Computed values

MgFe2O4 [Imma] / r²SCAN+rVV10 / cohesive energy: 5.41 eV per atom
rutile-type NiF₂ / DFT-PBE / isotropic shear modulus: 40.5 GPa / isotropic Young's modulus: 108 GPa / isotropic Poisson's ratio: 0.333 / elastic constant C11: 131 GPa / elastic constant C12: 96.5 GPa / elastic constant C13: 82.7 GPa [experiment: shear modulus 45.9 GPa, Poisson's ratio 0.331 (rutile, 300 K, Hill average from single-crystal elastic constants, ultrasonic pulse), C11 145 GPa (300 K, ultrasonic pulse superposition), C12 110.4 GPa (300 K, ultrasonic pulse superposition), C13 90.9 GPa (300 K, ultrasonic pulse superposition)]
Ca₂N [R3̄m] / DFT-PBE / isotropic shear modulus: 15.1 GPa / isotropic Young's modulus: 39.4 GPa / isotropic Poisson's ratio: 0.309 / elastic constant C11: 101 GPa / elastic constant C12: 28.1 GPa / elastic constant C13: 5.6 GPa
spinel ZnSc₂S₄, on the r2SCAN structure / r²SCANh / calculated least direct gap: 1.55 eV [experiment: band gap 2.07 eV (powder, diffuse reflectance)]